First-principles data

* monoclinic HfO2 (space group #14): PBE (remark: doubtful: it includes the strain energy of another functional's geometry) formation energy -3.55 eV per atom; vs observed: formation enthalpy = -1145 kJ/mol, or -3.955 eV/atom (298 K, Barin thermochemical tables)
* Y2Sc5GaN8 (space group #123), +2% biaxial strain in the (001) plane: PBEsol volume 12.2 Å³ per atom
* NbSn2 (space group #70), +0.5% uniaxial strain along [010]: WC density of states within about 0.4 eV of the Fermi level 0.515 states/eV per atom
* AuAg3In3Ga (space group #38): AM05 (remark: without LO-TO splitting) highest zone-center phonon 174 cm⁻¹
* PbBi2Se4, sheet, +3% uniaxial strain in its plane, at right angles to a shortest lattice vector: PW91 electron effective mass 0.11 electron masses
* RbInMn2F10 (space group #51): PBE+U volume 14.2 Å³ per atom
* MoTe2, sheet: LAK (remark: without LO-TO splitting) highest zone-center phonon 290 cm⁻¹
* Ca2NbSnO6 (space group #123): SevenNet-0 (machine-learned potential) (remark: without LO-TO splitting) highest zone-center phonon 707 cm⁻¹
* Cs2Ge2Cl3Br3 (space group #115): SCAN calculated smallest direct gap 0.999 eV
* GaSe (space group P63/mmc): PBE+D4 density of states within about 0.2 eV of the Fermi level 0.279 states/eV per atom, mean Fermi velocity 8.777 10⁵ m/s, energy relative to the R3m structure 162.0 meV/atom
* SnGeSi4N8 (space group #6), +2.4% biaxial strain in the (001) plane, other dimensions held: PBE (remark: doubtful) energy relative to the unstrained cell 16.69 meV/atom
* ordered Mg0.25Zn0.75O (space group #1), Cm order with 42% unlike pairs: PBE energy relative to the Pm order -0.046 meV/atom
* PbCdSeTe (space group #160), +0.8% uniaxial strain along [0001]: PBEsol lowest optical phonon at the zone centre (negative if imaginary) 58.41 cm⁻¹
* MgZnCd2O4 (space group #36), -3.6% biaxial strain in the (010) plane: PBEsol energy relative to the unstrained cell 13.24 meV/atom, mean in-plane stress, positive in tension -3.993 GPa
* KLaTi2O6 (space group #225): MACE-MPA-0 (machine-learned potential) bulk modulus 182 GPa
* ordered Mg0.5Hg0.5Cl2 (space group #115), at 2 GPa: PBE+D3(BJ) volume 23.2 Å³ per atom
* TlGaSeTe (space group #69), -0.8% uniaxial strain along [100]: HSE06@PBE (remark: doubtful: the k-points may have missed a band edge, or a crossing of bands) calculated band gap 0.62 eV
* CdNiCl4, sheet: PBE+U largest spin moment on one atom 1.685 μB
* Na2CdSe2 (space group #72): PBEsol hole mass (harmonic mean over directions) 0.425 m_e, shear modulus (Hill average) 9.55 GPa, Young's modulus (Hill average) 25.38 GPa, Poisson's ratio (Hill average) 0.328, longitudinal speed of sound in a polycrystal 3.027 km/s
* In2SbBr (space group #187), at 1.5 GPa: PBE+D3(BJ) density 6.521 g/cm³, mean distance to the nearest neighbour 2.938 Å, shortest distance from Br to its first shell of neighbours 2.966 Å, longest distance from Br to its first shell of neighbours 2.966 Å, change in volume -32.74 %
* W2MoSi6 (space group C222), -3% biaxial strain in the (010) plane: HSE03 (remark: doubtful: the step to a band edge, which was taken from another method's bands, may not hold here) calculated band gap 0.00 eV
* ThTc2Si2 (space group #139), -0.8% biaxial strain in the (001) plane: PBEsol density of states within about 0.2 eV of the Fermi level 0.967 states/eV per atom, energy relative to the unstrained cell 0.761 meV/atom, mean in-plane stress, positive in tension -1.110 GPa
* CuS (space group #131): MACE-MPA-0 (machine-learned potential) lowest optical phonon at the zone centre (negative if imaginary) 122.5 cm⁻¹
* CoSbS (space group #198), -1.5% uniaxial strain along [001]: PBE density 7.154 g/cm³, mean distance to the nearest neighbour 2.372 Å, shortest distance from Sb to its first shell of neighbours 2.507 Å, longest distance from Sb to its first shell of neighbours 2.536 Å, mean transverse strain 0.247 %; vs observed: CoSbS (ullmannite type, high-pressure modification, P213): density = 7.08 g/cm³ (298 K, X-ray density)
* CoBiTe (space group #10), +2.4% uniaxial strain along [100]: PBE lattice constant a 5.656 Å, lattice constant b 3.811 Å, lattice constant c 6.398 Å, density 9.548 g/cm³, mean distance to the nearest neighbour 2.591 Å, shortest distance from Bi to its first shell of neighbours 2.668 Å
* Zn5HgSe6 (space group #156): SevenNet-0 (machine-learned potential) (remark: without LO-TO splitting) highest zone-center phonon 207 cm⁻¹
* AlBNSb (space group P-6m2): PBE+D3 volume 18.1 Å³ per atom
* GeO2 (space group #141): rigid-ion Morse (force field) volume 10.2 Å³ per atom; vs observed: GeO2 (P42/mnm): volume = 9.20 Å³/atom (diffraction)
* CaMgTe4 (space group #14): LDA hole mass (harmonic mean over directions) 0.526 m_e
* GeSb2S4 (space group #160): GW (G₀W₀@PBEsol) (remark: doubtful: the step to a band edge, which was taken from another method's bands, may not hold here) calculated band gap 0.27 eV
* zinc-blende GaSb (space group F-43m): PBE+D3(BJ) bulk modulus 51 GPa; vs observed: bulk modulus = 56.9 GPa (zincblende, elastic constants)
* WO3 (space group Cmcm), -1% uniaxial strain along [100]: PBE (remark: doubtful) mean distance to the nearest neighbour 1.811 Å, shortest distance from O to its first shell of neighbours 1.780 Å